Calculated properties

Formula; Space group; Case; Functional; Remark; Result; measured
Ag2CdGeSe2Te2; Fmm2; -; DFT (r2SCAN); -; formation energy -0.27 eV atom⁻¹; -
TiMoReTe6; P3m1; -; r²SCAN+rVV10; -; mean atomic volume 26.3 Å^3/atom; -
C5FeO5; C2/c; pressurized to 6 GPa; r²SCAN+D3(BJ); doubtful; minimum first-shell distance around O 1.137 Å; -
YWAs3; P21/m; -; DFT (r2SCAN); -; "spectral reflectance at 589 nm 36.67 %; 589 nm refractive index 2.522; absorption index k at 589 nm 1.877; 193 nm refractive index 1.488; absorption index k at 193 nm 1.645"; -
AgSc2CSn; P4/mmm; -; MACE-MPA-0 (machine-learned potential); -; formation energy -0.42 eV atom⁻¹; -
NiWSb2; P63/mmc; -; DFT (r2SCAN); -; bulk modulus K 138 GPa; -
PbGe3SSe3; Cm; ε_[010] = -2.25%, uniaxial; HISS; -; calculated band gap E_g 0.60 eV; -
KBe2F5; C2; ε_[001] = +0.5%, uniaxial; DFT (r2SCAN); -; mean atomic volume 12.9 Å^3/atom; -
Pt4CoNiCu8; P2/m; -; SOGGA; doubtful: it includes the strain energy of another functional's geometry; formation energy -0.02 eV atom⁻¹; -
Cs2TlAlCl6; Fm-3m; -; revM06; -; calculated minimum direct band gap 6.831 eV; -
chalcopyrite CuGaS2; I-42d; -; PBEsol+D3; -; hole effective mass m_h* harmonically averaged over directions 0.360 mₑ; hole mass 0.69 m_e (single crystal, Hall-effect analysis)
hcp nickel; P63/mmc; -3% isotropic strain within the (10-10) plane; LDA (VWN); -; "DOS within ~0.2 eV of E_F 1.972 states/eV per atom; mean Fermi velocity ⟨v_F⟩ 1.910 10⁵ m/s; DOS spin polarization near E_F -82.03 %; maximum site-projected spin moment 0.609 μB"; unstrained Ni (Fm-3m): ordered moment 0.62 μB (for Ni, neutron scattering)